First-principles data

Calculations on Ge2Si3C2 [R3m, no. 160] with PBEsol yield an elastic stiffness coefficient c33 of 295.2 GPa, an elastic stiffness coefficient c44 of 20.94 GPa, a polycrystalline Poisson's ratio ν (Hill average) of 0.342, an estimated Vickers hardness (empirical correlation) of 5.854 GPa, an isotropic aggregate VP of 6.286 km/s and a polycrystalline shear wave velocity of 3.079 km/s.
Calculations on Ba2CdO3 (barium cadmium oxide) [P-3m1, no. 164] with optB88-vdW yield a volume of 18.5 Å3/atom.
Calculations on PtZn2Ge (platinum zinc germanide) [P63/mmc, no. 194] with PET-OMat-S (machine-learned potential) yield a G_VRH of 20.72 GPa, an E_Hill of 58.44 GPa, an elastic stiffness coefficient c11 of 153.7 GPa, an elastic stiffness coefficient c12 of 133.8 GPa, an elastic stiffness coefficient c13 of 55.78 GPa and an elastic stiffness coefficient c33 of 183.8 GPa.
With rMS-RPBEl, we obtain for RbBaSrO6Cl [R3m, no. 160] a theoretical minimum direct energy gap of 1.779 eV.
With PBEsol, we obtain for KNa2ZnH5 (potassium sodium zinc hydride) [Immm, no. 71] a lowest optical-branch frequency at the BZ center (negative for an imaginary mode) of 86.93 cm⁻¹, a relative permittivity εr (electronic contribution, averaged over directions) of 4.479 and a long-wavelength index of refraction (isotropic average) of 2.116.
In experiments on unstrained Ag (Fm-3m), the plasma energy is 9.2 eV (Drude fit with constant interband permittivity). With r2SCAN, we obtain for Ag [Fm-3m] (+1.5% biaxial strain in the (110) plane, other dimensions held) a mean density of states in a window of roughly ±0.2 eV centred on EF of 0.263 states/eV per atom, an average Fermi velocity of 14.58 10⁵ m/s, an isotropically averaged Drude plasma energy of 9.222 eV, an orientation-averaged ρλ product of 8.673 10⁻¹⁶ Ω m², an elastic strain energy of 5.070 meV/atom and an average in-plane stress (tensile positive) of 3.111 GPa.
Measurements on Ti3Au (Pm-3n) find a volume of 16.54 Å³/atom (diffraction). Calculations on β-Ti3Au with PBEsol yield a volume of 16.0 Å3/atom.
With PBEsol, we obtain for CaPdPtGa2 [I-4m2] a volume of 18.2 Å3/atom.